compound & symmetry & functional & mean atomic volume [Å³/atom] & observed \\
\hline
palladium silicide Pd3Si & Pnma, #62 & r²SCAN & 15 & - \\
intermetallic GdPt2 & Fd-3m, #227 & r²SCAN & 19 & volume 18.54 Å³/atom (diffraction) \\
Ba3Dy2P4S16 & Pbcn, #60 & PBE+D3 & 24 & volume 24.72 Å³/atom (293 K, diffraction) \\
Nb5Si3 & I4/mcm & HSE06 & 16 & volume 15.91 Å³/atom (diffraction) \\
downeyite (SeO2) & - & MS2 & 15 & volume 14.65 Å³/atom (173 K, diffraction) \\
half-Heusler HfPtSn & - & PBE0 & 21 & volume 20.94 Å³/atom (diffraction) \\
NiTa2O6 & P42/mnm & rev-vdW-DF2 & 11 & volume 11.33 Å³/atom (diffraction) \\
alpha-Zn3P2 & P4_2/nmc, #137 & r²SCAN & 18 & volume 18.59 Å³/atom (diffraction) \\
orthoferrite SmFeO3 & Pnma, #62 & r²SCANh & 12 & volume 11.63 Å³/atom (diffraction) \\
rutile ZnF2 & P42/mnm & PBE+D3 & 12 & volume 11.55 Å³/atom (diffraction) \\
thallium mercury chloride TlHgCl3 & Pnma, #62 & vdW-DF-cx & 27 & - \\
europium oxide EuO & Fm-3m, #225 & r²SCAN & 16 & volume 17.01 Å³/atom (diffraction) \\